1. beta-beryllia: DFT (PBEsol) lattice parameter a 4.614 Å, c lattice constant 2.690 Å; vs experimental value: a = 4.75, c = 2.74 Å (β, high-temperature phase, prepared at 2100 C, X-ray diffraction)
2. Sr₂N (distrontium nitride) (space group R-3m, rhombohedral): DFT (PBEsol) lattice parameter a 3.790 Å, c lattice constant 20.67 Å, density 3.666 g/cm3, mean nearest-neighbour distance 2.576 Å, shortest interatomic distance 2.576 Å; vs experimental value: a = 3.85 Å, density = 3.547 g/cm³ (X-ray)